Task: estimate the MS2 result for α-Ti3AlC2.
Answer: V/N 12.6 A^3/atom

Task: estimate the rev-vdW-DF2 result for Cr3C2 [Pnma].
Answer: V/N 8.7 A^3/atom
When it is measured, the volume is 8.98 Å³/atom (diffraction).